Calculated properties

r²SCAN gives PuCmFe4 (R-3m) a theoretical band gap of 0.00 eV. r2SCAN+rVV10 gives NiSe6SnY2 (P-31m) a theoretical band gap of 0.00 eV. r2SCAN+rVV10 gives LaIrS3 (Pnma) a theoretical band gap of 0.91 eV. r²SCAN gives IrOF4 (P-1) a theoretical band gap of 0.84 eV. r²SCAN gives La4N10Ti4Y (Cm) a theoretical band gap of 0.00 eV. HSE06 gives K3N5Si3 (P-1) a theoretical band gap of 3.72 eV. r²SCAN gives Fe4LuMgSi4 (P4/mmm) a theoretical band gap of 0.00 eV. r²SCAN predicts that HfTi2O6 (C2/m) has a theoretical band gap of 3.46 eV. r²SCAN gives Fe2Lu2ScSi3 (Cmcm) a theoretical band gap of 0.00 eV. Experiment gives Cu2CdSnS4 (I-42m) a band gap of 1.38 eV. r2SCANh predicts that stannite Cu2CdSnS4 (I-42m) has a theoretical band gap of 0.98 eV. GW (G0W0@r2SCAN) predicts that F18Ge2NNaOTi2 (P-1) has a theoretical band gap of 8.02 eV. HSE06 gives Lu2O6Ru (C2/c) a theoretical band gap of 2.22 eV.